DFT results

Crystal  Space group  Case  experiment  Functional  Remark  Result
Cs2WOF6  Cc  -  -  hybrid DFT (HSE06)  -  magnetic moment 0.00 μB/atom
La₂MoO₆  I4₁/acd  -  optical gap 3.65 eV (at an unstated temperature, by reflection spectroscopy, on a powder)  r2SCANh  -  calculated least direct gap 4.03 eV; calculated band gap with spin-orbit coupling 3.90 eV; density 5.80 g/cm³; energy above competing phases -58 meV/atom
NaC3  P-3m1  -  -  r2SCAN+rVV10, at 300 K with vibrations  -  volume at 300 K with vibrations by r2SCAN 15.70 Å³ per atom
nine-layer rhombohedral barium ruthenate  -  -  BaRuO3 (3C cubic perovskite, Pm-3m): saturation moment per atom 0.16 μB  DFT (r2SCAN)  the magnetic order is undecided  largest atomic moment 0.87 μB; magnetisation 0.11 T; size of the spin polarisation at Fermi level 93 %
MgPtGe  F4̄3m  -  -  HSE06, intrinsic part, bands filled at 300 K  -  spin Hall conductivity in HSE06 345 ħ/e S/cm; spin Hall conductivity in HSE06 with the spin along its own flow 0 ħ/e S/cm
CuAlF₅  C2/c  -  -  r2SCAN+U  -  formation energy -3.00 eV/atom
Mg₄P₆N₁₂Te  I4̄3m  -  -  first-order quasi-harmonic phonons in HSE06 (with r2SCAN's k-mesh correction)  -  volume at 300 K with vibrations by HSE06 13.01 Å³ per atom; share of the positive part of the expansion at 300 K that modes with a negative Grüneisen parameter cancel, by HSE06 14 %; thermal expansion along a at 300 K by HSE06 2.4 10⁻⁶/K; thermal expansion along b at 300 K by HSE06 2.4 10⁻⁶/K; thermal expansion along c at 300 K by HSE06 2.4 10⁻⁶/K; lowest thermal expansion in any direction at 300 K by HSE06 2.4 10⁻⁶/K
Pd₁₂O₆BrCl₁₁  C2  -  -  DFT (r2SCAN)  -  volume 20.1 Å³/atom
CoNiBe₂  P4/mmm  -  -  DFT (r2SCAN)  -  formation energy -0.35 eV/atom
(101)-oriented Rb₂BrCl₅ surface  Pmc2₁  -  -  r2SCAN+rVV10  -  surface energy 0.23 J/m2
Li₂C₉Br  P3̄m1  -  -  DFT (r2SCAN)  -  magnetic moment 0.00 μB/atom
HgHf₃Te₆  R3m  -  -  r2SCAN+rVV10  -  volume 31.2 Å³/atom
Sr₃LaTi₄N₈  Cmm2  -  -  DFT (r2SCAN)  -  shear modulus 49 GPa; Young's modulus 132 GPa
Mg₃AlHf₁₂C₄N₁₂  Im3̄m  -  -  DFT (r2SCAN)  -  density 11.11 g/cm³; energy above competing phases 40 meV/atom; cohesive energy 7.02 eV/atom; states at Fermi level 0.12 per eV per atom
LuBeCrO₄  Pnma  -  -  hybrid DFT (HSE06)  -  calculated band gap 4.76 eV
ScBeSi  P6̄m2  -  -  DFT (r2SCAN)  -  formation energy -0.63 eV/atom
Cs₂Pb₂O₃  I2₁3  -  -  hybrid DFT (HSE06)  -  calculated least direct gap 2.51 eV; calculated band gap with spin-orbit coupling 1.89 eV; density 6.26 g/cm³; energy above competing phases -56 meV/atom
MgAl₂SiP₄  I4̄2m  -  -  r2SCAN+rVV10  -  magnetic moment 0.00 μB/atom
(101̄1)-oriented CdGa₄Sb₄Se surface  R3m  -  -  r2SCAN+rVV10  -  surface energy 0.76 J/m2
Li₂MgF₄  R3̄m  -  -  rev-vdW-DF2  -  volume 10.3 Å³/atom
Fe₃Co₃Al₄Si₂  Imm2  spin-orbit: if heavy  -  DFT (r2SCAN)  -  resistivity at 300 K of a square wire 8 nm wide in r2SCAN, with any correction for spin-orbit coupling 21.1 μΩ cm
(102)-oriented SiP₄SeCl₂ surface  P2₁/c  -  -  r2SCAN+rVV10  perhaps lowered by a distortion  surface energy 0.28 J/m2
(102)-oriented GaSn₂Br₅ surface  I4/mcm  -  -  r2SCAN+rVV10  -  surface energy 0.19 J/m2
(100)-oriented Li₂LaGaSe₄ surface  I4̄2m  -  -  DFT (r2SCAN)  -  ionization potential 6.65 eV